Computed values

When CaBiS$_{2}$Br (C2/m) (biaxial ε$_{∥}$ = +1%, (010) plane) is calculated with DFT (PBEsol), the cell volume per atom is 26.8 Å3/atom. We ran r2SCAN-L on intermetallic Mg$_{4}$NiRh (Cmmm) (biaxial ε$_{∥}$ = -3%, (010) plane) and found that its cell volume per atom is 15.9 Å3/atom. We ran DFT-LDA on intermetallic AuCu$_{4}$In (F$\bar{4}$3m) and found that its cell volume per atom is 13.4 Å3/atom. When T′-phase lanthanum cuprate is calculated with vdW-DF3-opt1, the cell volume per atom is 14.2 Å3/atom. Experimentally, La2CuO4 (Cmce) has a volume of 13.63 Å³/atom (diffraction). When intermetallic InNiSn (F$\bar{4}$3m) is calculated with PET-OMat-S (machine-learned potential), the cell volume per atom is 20.2 Å3/atom. We ran r2SCAN meta-GGA on HgCdSTe (P3m1) and found that its cell volume per atom is 30.3 Å3/atom. We ran HSE06 hybrid DFT on Ti$_{2}$TaWN$_{2}$ (titanium tantalum tungsten nitride) (P4mm) and found that its cell volume per atom is 12.2 Å3/atom. When intermetallic PdCu$_{3}$ (Cmcm) is calculated with SG4, the cell volume per atom is 12.3 Å3/atom. In experiments on PdCu3 (P4/mmm), the volume is 12.50 Å³/atom (diffraction). We ran LC-ωPBE on Y$_{2}$Sc$_{3}$N$_{5}$ (yttrium scandium nitride) (C2/m) and found that its cell volume per atom is 12.6 Å3/atom. We ran r2SCAN+rVV10 on NbWSSe$_{3}$ (P3m1) (under 4 GPa) and found that its cell volume per atom is 19.4 Å3/atom. When Hf$_{2}$SnS$_{2}$Se$_{4}$ (P3m1) (biaxial ε$_{∥}$ = -1.5%, (0001) plane) is calculated with HSE06+D3(BJ), the cell volume per atom is 22.4 Å3/atom. We ran r2SCAN meta-GGA on Sc3InAlN5 (I4mm) and found that its cell volume per atom is 11.1 Å3/atom. When SrCaSn$_{2}$O$_{6}$ (strontium calcium tin oxide) (Imm2) is calculated with r2SCAN meta-GGA, the cell volume per atom is 13.0 Å3/atom. We ran r2SCAN+rVV10 on HgZn$_{3}$S$_{2}$Te$_{2}$ (R3m) and found that its cell volume per atom is 25.0 Å3/atom. We ran HSE06 hybrid DFT on intermetallic Hf$_{2}$GaPb$_{3}$ (P$\bar{4}$m2) (under 3 GPa) and found that its cell volume per atom is 23.2 Å3/atom. We ran r2SCAN meta-GGA on TaMoSi (tantalum molybdenum silicide) (Ima2) and found that its cell volume per atom is 15.2 Å3/atom. We ran PET-OMAD-S (machine-learned potential) on Ba$_{2}$NF (R$\bar{3}$m) and found that its cell volume per atom is 22.5 Å3/atom. When pyrite-type platinum diantimonide (Pa$\bar{3}$) (biaxial ε$_{∥}$ = -0.75%, (001) plane) is calculated with SevenNet-0 (machine-learned potential), the cell volume per atom is 23.4 Å3/atom. When unstrained PtSb2 (Pa-3) is measured, the volume is 22.28 Å³/atom (diffraction). When ScTiRh$_{4}$Ge$_{4}$ (scandium titanium rhodium germanide) (Cmmm) is calculated with DFT (PBEsol), the cell volume per atom is 16.0 Å3/atom. When Rb$_{2}$Ag$_{2}$TiSe$_{4}$ (rubidium silver titanium selenide) (C222) is calculated with BEEF-vdW, the cell volume per atom is 31.0 Å3/atom. When intermetallic AgCu$_{2}$Ga (P4/mmm) is calculated with BLYP, the cell volume per atom is 15.5 Å3/atom. When CaZn3Se3Te (R3m) is calculated with PET-OMat-S (machine-learned potential), the cell volume per atom is 27.9 Å3/atom. We ran PET-OMAD-S (machine-learned potential) on Sc$_{2}$ZrN$_{3}$ (scandium zirconium nitride) (Immm) and found that its cell volume per atom is 11.3 Å3/atom. When Ti$_{3}$Ta$_{3}$C$_{2}$N$_{4}$ (P3m1) is calculated with DFT (PBEsol), the cell volume per atom is 10.1 Å3/atom.